Calculations on CuTlSn2As4 (I-4) (at 3 GPa) with PET-MAD-S 1.6+D3(BJ) (machine-learned potential) yield a volume of 25.2 Å³/atom.
Calculations on Ti2SeS (P-6m2) with DFT-PBEsol yield a volume of 15.4 Å³/atom.
Calculations on Pt₃Fe (P4/mmm, tetragonal) (at 6 GPa) with MEAM (force field) yield a volume of 13.9 Å³/atom. Experiment gives Pt3Fe (Pm-3m) at ambient pressure a volume of 14.42 Å³/atom (diffraction).
With MACE-MPA-0 (machine-learned potential), we obtain for Al₃GaP₃As (R3m, rhombohedral) a volume of 21.4 Å³/atom.